First-principles data

With PBE+U, we obtain for NiV3O6F2 (space group No. 38) an energy of formation of -2.4 eV per atom. Calculations on SrCaCo2O5 (space group No. 47) with DFT-PBEsol yield an energy of formation of -1.9 eV per atom. Calculations on Ti2NbPt (space group No. 225) with PET-OMat-S (machine-learned potential) yield an energy of formation of -0.5 eV per atom. Calculations on ZrSi2O6 (space group No. 21) with SCAN (remark: doubtful: it includes the strain energy of another functional's geometry) yield an energy of formation of -3.2 eV per atom. With DFT (LDA), we obtain for Ga2BP3 (space group No. 9) an energy of formation of -0.3 eV per atom. Calculations on Al3In2P3Sb2 (space group No. 8) with DFT-PBE yield an energy of formation of -0.3 eV per atom. With DFT-r2SCAN, we obtain for Au3Mg (space group Pm-3m) an energy of formation of -0.4 eV per atom. Calculations on cesium lead bromide (space group No. 38) with DFT (LDA) (remark: doubtful: it includes the strain energy of another functional's geometry) yield an energy of formation of -1.5 eV per atom. Calculations on AgSn4 (space group No. 187) with SevenNet-l3i5 (machine-learned potential) yield an energy of formation of 0.1 eV per atom. With DFT-PBE, we obtain for Ni4PtGe3 (space group Pm) (remark: doubtful: it includes the strain energy of another functional's geometry) an energy of formation of -0.2 eV per atom. Calculations on NbAlBi (space group No. 9) with DFT-PBE yield an energy of formation of 0.1 eV per atom. With DFT-PBE, we obtain for Li4PbO4 (space group Cmcm) (remark: doubtful: it includes the strain energy of another functional's geometry) an energy of formation of -1.6 eV per atom. Calculations on Cd3In2GeO8 (space group No. 8) with DFT-PBE (remark: doubtful: it includes the strain energy of another functional's geometry) yield an energy of formation of -1.2 eV per atom. Calculations on HfVSi2 (space group No. 65) with rVV10 (remark: doubtful: it includes the strain energy of another functional's geometry) yield an energy of formation of -0.2 eV per atom. Calculations on Bi2Cr3SbO9 (space group C2/m) with PBE+U yield an energy of formation of -2.0 eV per atom. Calculations on In3AlSb2P2 (space group No. 38) with DFT-PBE yield an energy of formation of -0.2 eV per atom. With DFT-PBEsol, we obtain for CdAl2Se2Te2 (space group No. 5) an energy of formation of -0.6 eV per atom. Calculations on manganese telluride (space group No. 194) with DFT (LDA) yield an energy of formation of 0.1 eV per atom. As measured, it has a formation enthalpy of -109 kJ/mol (at 298 K, from electromotive forces at 300–450 K). Calculations on HfZr2S6 (space group No. 164) with DFT (LDA) (remark: doubtful: it includes the strain energy of another functional's geometry) yield an energy of formation of -1.6 eV per atom. Calculations on Mg2GeO4 (space group P-3m1) with DFT-PBEsol (remark: doubtful: it includes the strain energy of another functional's geometry) yield an energy of formation of -2.3 eV per atom. Calculations on InGaSe2 (space group No. 187) with r2SCAN+D4 (remark: doubtful: it includes the strain energy of another functional's geometry) yield an energy of formation of -0.6 eV per atom. With DFT-PBE, we obtain for In2GaAlSb4 (space group No. 1) an energy of formation of -0.1 eV per atom. Calculations on Hf2Zr3O10 (space group No. 12) with LAK (remark: doubtful: it includes the strain energy of another functional's geometry) yield an energy of formation of -3.8 eV per atom. Calculations on Zr3Si3N8 (space group R3) with PET-OMat-S+D3(BJ) (machine-learned potential) yield an energy of formation of -1.3 eV per atom.